r²SCAN gives LaNiGe₃ (I4mm, #107) a bulk elastic modulus of 99 GPa.
r²SCAN+rVV10 gives Zn2Sb2S5 (P2) a net spin moment of 0.00 μ_B/atom.
r²SCAN+rVV10 predicts that Cs₃SmSb₂ (Ibam, #72) has a heat of formation of -0.82 eV atom⁻¹.
GGA-PBEsol predicts that Mg₂Pt₂H (Cmce, #64) has a mass density of 11.22 g/cm3, a ΔE vs. competing phases of 37 meV atom⁻¹ and a DOS at the Fermi level of 0.26 per eV per atom.
r²SCAN gives Ag₃ZnO₂ (P31m, #157) a volume of 14.4 Å³/atom.
r²SCAN gives the (010) surface of Pd₂TiO₆ (P4₂/mnm, #136) a surface energy γ of 1.56 J/m².
r²SCAN+rVV10 gives MnC₆O₂N₁₀H₈ (Aea2, #41) a net spin moment of 0.00 μ_B/atom.
r²SCAN gives V₂FeRuAs₂ (P2₁/m, #11) a net spin moment of 0.28 μ_B/atom.
r²SCAN+U predicts that Fe₂O(PO₄) (I4₁md, #109) has a largest site-resolved magnetic moment of 3.79 μ_B, a saturation magnetic polarisation Js of 0.00 T and an energy of the lowest non-ferromagnetic order relative to the ferromagnetic state of -53 meV per magnetic atom. In experiments on Fe2O(PO4) (Pnma), the ordered moment is 4.22 μB (for Fe, the larger of two iron sites, at 12.1 K).
r²SCAN+rVV10 predicts that ordered ZnSb₀.₅As₀.₅ (P2₁2₁2₁, #19) has an elastic shear modulus of 38 GPa and an E-modulus of 96 GPa.
r²SCAN gives the (112) surface of InVO4 (I41/a) a surface energy γ of 0.83 J/m².
r²SCAN+rVV10 predicts that Cr₄Sb₂P₃ (Pm, #6) has a heat of formation of -0.36 eV atom⁻¹.